{"formula": "Ca3Sn", "sg": "P63/mmc", "case": "(10-11) slab, 8.2 Å film", "xc": "r²SCAN+SOC", "density of states within about 0.2 eV of the Fermi level [states/eV per atom]": 0.911}
{"formula": "Sc3ZnAl2", "sg": "P4/mmm", "case": "(110) slab, 7.0 Å film", "xc": "HSE06", "remark": "doubtful", "density of states within about 0.2 eV of the Fermi level [states/eV per atom]": 0.540}
{"formula": "Nb3N2", "sg": "R-3c", "case": "(10-11) surface, 8.7 Å film", "xc": "HISS", "density of states within about 0.2 eV of the Fermi level [states/eV per atom]": 0.203}
{"formula": "RuCo2Ni2", "sg": "C2/m", "xc": "HSE06", "density of states within about 0.2 eV of the Fermi level [states/eV per atom]": 0.437, "spin polarisation near the Fermi level [%]": -44.38, "largest spin moment on one atom [μB]": 2.009}
{"formula": "TiNiZnIn", "sg": "F-43m", "case": "(110) slab, 4.4 Å film", "xc": "PBEsol", "density of states within about 0.2 eV of the Fermi level [states/eV per atom]": 1.044}
{"formula": "AgSb2Te4", "sg": "R-3m", "xc": "r2SCAN", "density of states within about 0.2 eV of the Fermi level [states/eV per atom]": 0.413}
{"formula": "MnCo2", "sg": "Cmcm", "case": "(010) slab, 6.3 Å film", "xc": "PBEsol+SOC", "density of states within about 0.2 eV of the Fermi level [states/eV per atom]": 1.567, "largest spin moment on one atom [μB]": 1.099, "largest orbital moment on one atom, in size [μB]": 0.076}
{"formula": "CaVGe3", "sg": "P63/mmc", "case": "(10-10) surface, 15.9 Å film", "xc": "LDA", "density of states within about 0.2 eV of the Fermi level [states/eV per atom]": 0.384}
{"formula": "BaPdCuGa2", "sg": "P4/nmm", "case": "(110) slab, 6.5 Å film", "xc": "r2SCAN", "density of states within about 0.2 eV of the Fermi level [states/eV per atom]": 0.419}
{"formula": "SrSc4Zn5", "case": "thin film exposing the (110) face, about 7 Å thick (on the ordered crystal's own axes), with Ca for the outermost Sr", "xc": "HSE06", "density of states within about 0.2 eV of the Fermi level [states/eV per atom]": 0.626}
{"formula": "UAuSn", "sg": "P63/mmc", "experiment": "UAuSn (alloy, P63/mmc): ordered moment 1.1 μB (for U, neutron powder diffraction)", "xc": "LDA", "density of states within about 0.2 eV of the Fermi level [states/eV per atom]": 1.560, "spin polarisation near the Fermi level [%]": 43.87, "largest spin moment on one atom [μB]": 2.120}
{"formula": "ordered Sr0.5Ca1.5Zn", "sg": "P4/mmm", "case": "(101) slab, 14.3 Å film", "xc": "HSE06", "remark": "doubtful", "density of states within about 0.2 eV of the Fermi level [states/eV per atom]": 0.804}
{"formula": "Au4Si", "sg": "C2221", "case": "(001) slab, 3.9 Å film", "xc": "HSE06", "density of states within about 0.2 eV of the Fermi level [states/eV per atom]": 0.202}
{"formula": "SrPt2Ge", "sg": "P63/mmc", "xc": "WC", "density of states within about 0.2 eV of the Fermi level [states/eV per atom]": 0.477}
{"formula": "MgNi2Ga", "sg": "P4/mmm", "case": "(110) surface, 8.3 Å film", "xc": "r²SCAN+rVV10", "remark": "doubtful", "density of states within about 0.2 eV of the Fermi level [states/eV per atom]": 0.459}
{"formula": "EuIrSn2", "sg": "Cmcm", "case": "(010) slab, 5.5 Å film", "xc": "HSE06", "density of states within about 0.2 eV of the Fermi level [states/eV per atom]": 0.524, "spin polarisation near the Fermi level [%]": 10.98, "largest spin moment on one atom [μB]": 6.970}